{"compound": "SrTiBr6", "space_group": "R-3m", "method": "r2SCAN meta-GGA", "volume [Å³/atom]": 41}
{"compound": "ilmenite-type ZnSiO3", "space_group": "R-3", "method": "SevenNet-l3i5 (machine-learned potential)", "volume [Å³/atom]": 9, "experimental value": "ZnSiO3 (C2/c): volume = 11.05 Å³/atom (diffraction)"}
{"compound": "tetragonal ordered MgSe0.25Te0.75", "space_group": "I-42m, tetragonal", "system": "+0.8% biaxial strain in the (001) plane", "method": "PET-OMat-S+D3(BJ) (machine-learned potential)", "volume [Å³/atom]": 31}
{"compound": "rock-salt ZnS", "space_group": "Fm-3m", "method": "MACE-MPA-0 (machine-learned potential)", "volume [Å³/atom]": 17, "experimental value": "ZnS (10-layer polytype, P63mc): volume = 19.76 Å³/atom (diffraction)"}
{"compound": "monoclinic LaLuNb2O8", "space_group": "Cm, monoclinic", "system": "-2% biaxial strain in the (001) plane", "method": "PET-MAD-S 1.6 (machine-learned potential)", "volume [Å³/atom]": 13}
{"compound": "orthorhombic ZrTi2GeO8", "space_group": "Pmmm, orthorhombic", "method": "r2SCAN meta-GGA", "volume [Å³/atom]": 11}
{"compound": "cubic LaYInZn", "space_group": "F-43m, cubic", "method": "AM05", "volume [Å³/atom]": 26}
{"compound": "Ba2LaRuO6", "space_group": "R-3", "system": "+0.75% biaxial strain in the (0001) plane", "method": "HSE06 hybrid DFT", "remark": "not the ground state", "volume [Å³/atom]": 16, "experimental value": "unstrained Ba2LaRuO6 (P-1): volume = 15.59 Å³/atom (diffraction)"}
{"compound": "Mg2ZnSTe2", "space_group": "Imm2", "method": "PET-OMat-S (machine-learned potential)", "volume [Å³/atom]": 29}
{"compound": "rhombohedral ZrV2C2", "space_group": "R-3m, rhombohedral", "method": "HSEsol", "volume [Å³/atom]": 11}
{"compound": "VTi3C2Si2", "space_group": "Pmm2", "method": "r2SCAN meta-GGA", "volume [Å³/atom]": 13}
{"compound": "K2HfCl2I4", "space_group": "C2/m", "method": "r2SCAN meta-GGA", "volume [Å³/atom]": 38}
{"compound": "chalcopyrite CuBSe2", "method": "GGA-PBEsol", "volume [Å³/atom]": 17}
{"compound": "Cu5Sn", "space_group": "F-43m", "method": "HSE06 hybrid DFT", "volume [Å³/atom]": 14}
{"compound": "tetragonal Pb2CaBiBr2Cl", "space_group": "P4/mmm, tetragonal", "method": "DFT-LDA", "volume [Å³/atom]": 33}
{"compound": "monoclinic PbSnSSe", "space_group": "C2/m, monoclinic", "method": "GGA-PBEsol", "volume [Å³/atom]": 26}
{"compound": "orthorhombic WGe5C6", "space_group": "C222, orthorhombic", "system": "at 3 GPa", "method": "HSEsol", "volume [Å³/atom]": 12}
{"compound": "KSO4", "space_group": "P-1", "method": "GGA-PBEsol", "volume [Å³/atom]": 16, "experimental value": "volume = 14.60 Å³/atom (diffraction)"}
{"compound": "monoclinic TaOI3", "space_group": "C2/m, monoclinic", "method": "MACE-MPA-0+D3(BJ) (machine-learned potential)", "volume [Å³/atom]": 31}
{"compound": "TiAlO3", "space_group": "R-3", "method": "SOGGA", "volume [Å³/atom]": 9}
{"compound": "monoclinic ordered ZnS0.6Se0.4", "space_group": "Cm, monoclinic", "method": "r²SCAN+D4", "volume [Å³/atom]": 21}
{"compound": "Ca4Bi2O", "space_group": "I4/mmm", "method": "HSEsol", "volume [Å³/atom]": 26}
{"compound": "trigonal CaRe2O8", "space_group": "P-3m1, trigonal", "method": "r²SCAN+D3(BJ)", "volume [Å³/atom]": 16}
{"compound": "monoclinic HfWS2Se2", "space_group": "C2/m, monoclinic", "method": "r²SCAN+rVV10", "volume [Å³/atom]": 21}
{"compound": "monoclinic ZnIn2S2Se2", "space_group": "C2, monoclinic", "method": "HSE06 hybrid DFT", "volume [Å³/atom]": 26}
{"compound": "Hf2GeN4", "space_group": "I-42d", "system": "+2.4% uniaxial strain along [001]", "method": "BEEF-vdW", "volume [Å³/atom]": 13}
{"compound": "monoclinic MnCo2Ni2", "space_group": "C2/m, monoclinic", "method": "MACE-MPA-0 (machine-learned potential)", "volume [Å³/atom]": 11}
{"compound": "HfTaZn", "space_group": "Ima2", "method": "r2SCAN meta-GGA", "volume [Å³/atom]": 18}
{"compound": "monoclinic PbSi3", "space_group": "C2/m, monoclinic", "method": "r²SCAN+rVV10", "volume [Å³/atom]": 24}
{"compound": "orthorhombic CoMnB", "space_group": "Fmmm, orthorhombic", "method": "r²SCAN+rVV10", "volume [Å³/atom]": 9}
{"compound": "Ba3SiO5", "space_group": "P-43m", "method": "r2SCAN meta-GGA", "volume [Å³/atom]": 18, "experimental value": "Ba3SiO5 (I4/mcm): volume = 16.62 Å³/atom (diffraction)"}
{"compound": "tetragonal TiNbPt6", "space_group": "P4/mmm, tetragonal", "method": "PET-MAD-S 1.6 (machine-learned potential)", "volume [Å³/atom]": 15}